First-principles data

ordered In0.25Ga0.75P0.75Sb0.25 (Pmm2, orthorhombic), +1.2% uniaxial strain along [100]; PBE; average volume per atom 24.3 Å³ per atom
Ge1 Mo2 Si5 V1 (I4mm, tetragonal); PW91; average volume per atom 13.7 Å³ per atom
Li1 P4 Ru6 (P-6m2, hexagonal); LDA; average volume per atom 13.1 Å³ per atom
gold (Im-3m, cubic); revPBE; average volume per atom 18.7 Å³ per atom; vs lab value: Au (Fm-3m): volume 16.88 Å³/atom (293 K, diffraction)